Task: estimate the GGA-PBEsol result for orthorhombic Pb₂Zn₂SeTe₃ (Pmm2).
Answer: calculated band-gap energy 0.00 eV

Task: estimate the SevenNet-l3i5 (machine-learned potential) result for tetragonal Ba₂TcS₄ (I4/mmm).
Answer: elastic stiffness coefficient c44 20.56 GPa, polycrystalline Poisson's ratio ν (Hill average) 0.307, longitudinal sound velocity vl (polycrystalline) 4.262 km/s, aggregate shear-wave velocity VS 2.247 km/s and Debye temperature ΘD from the average sound velocity 254.8 K

Q: What does rev-vdW-DF2 give for NbF5 (P4/n)?
A: The V/N is 13.9 A^3/atom.
In the lab, NbF5 (C2/m) shows a volume of 14.72 Å³/atom (diffraction).

Task: estimate the vdW-DF2 result for Ag3PTe2S2 (Pc).
Answer: calculated band-gap energy 0.77 eV

Q: What does PET-MAD-S 1.6+D3(BJ) (machine-learned potential) give for C28H30O2S2 (P-1) (at 1 GPa) (remark: without LO-TO splitting)?
A: The highest-frequency Γ mode without LO–TO splitting is 3188 cm-1.

Task: estimate the r2SCAN+D3(BJ) result for triclinic C₂₈H₁₄Br₂N₄ (P1̄).
Answer: density ρ 1.817 g/cm3, average nearest-neighbor distance 1.207 angstrom, lattice parameter a 7.293 angstrom, length of lattice vector b 8.028 angstrom, unit-cell edge length c 9.686 angstrom and average distance from the Br site to the atoms in its nearest-neighbour shell 1.879 angstrom

Q: What does LDA+SOC give for hexagonal Mn3Ge (P63/mmc)?
A: The calculated band-gap energy is 0.00 eV.
Measurements on Mn3Ge (phase not stated) find a band gap of 0 eV (a metal, no gap).

Q: What does r²SCAN give for rutile TaO2 (P42/mnm)?
A: The V/N is 11.8 A^3/atom.
Experiment gives TaO2 (I41/a) a volume of 11.31 Å³/atom (diffraction).